## CdMnTe2 (space group C2/m)
DFT (PBE) results
volume: 26 Å³ per atom

## Cr3MoO12 (space group I4mm)
PET-OMat-S (machine-learned potential) results
volume: 15 Å³ per atom

## MnFe2Ni9 (space group P4/mmm), -1% biaxial strain in the (001) plane
MEAM (force field) results
volume: 11 Å³ per atom

## BeY2As2Te (space group P-6m2)
DFT (PBE) results
volume: 30 Å³ per atom

## Ga2PAs (space group P3m1), +1.5% biaxial strain in the (0001) plane
PET-OMAD-S (machine-learned potential) results
volume: 22 Å³ per atom

## SrCu2SnSe4 (space group Ama2)
PET-OMAD-S (machine-learned potential) results
volume: 24 Å³ per atom

## MgIn2Se4 (space group I-42d)
PBE+D3(BJ) results
volume: 26 Å³ per atom

## CsAuCuI3 (space group Ama2)
WC results
volume: 34 Å³ per atom

## PdPtGeSi (space group Pm), P = 5 GPa
DFT (PBE) results
volume: 16 Å³ per atom

## CuPt-ordered InAlP2 (space group R3m), -4.5% biaxial strain in the (0001) plane
PET-OMAD-S (machine-learned potential) results
volume: 21 Å³ per atom

## InAlO3 (space group R3c)
SevenNet-l3i5 (machine-learned potential) results
volume: 11 Å³ per atom

## calcite-type AlBO3, -3% (0001) biaxial strain
PET-OMat-S (machine-learned potential) results
volume: 8 Å³ per atom
observed: unstrained AlBO3 (R-3c): volume 7.91 Å³/atom (diffraction)